{"compound": "Lu2Pt", "space_group": "Pnma", "method": "PET-OMat-S (machine-learned potential)", "volume [Å³/atom]": 23.4}
{"compound": "tetragonal MoRu₂Ni₂ intermetallic", "space_group": "I4mm, tetragonal", "method": "GGA-PBEsol", "volume [Å³/atom]": 12.6}
{"compound": "cubic DyH₂ (dysprosium dihydride)", "space_group": "Fm3̄m, cubic", "measured": "volume 11.72 Å³/atom (diffraction)", "method": "r²SCAN", "volume [Å³/atom]": 12.4}
{"compound": "triclinic Al₂AsGa₃InP₃Sb₂", "space_group": "P1, triclinic", "method": "r²SCAN", "volume [Å³/atom]": 24.3}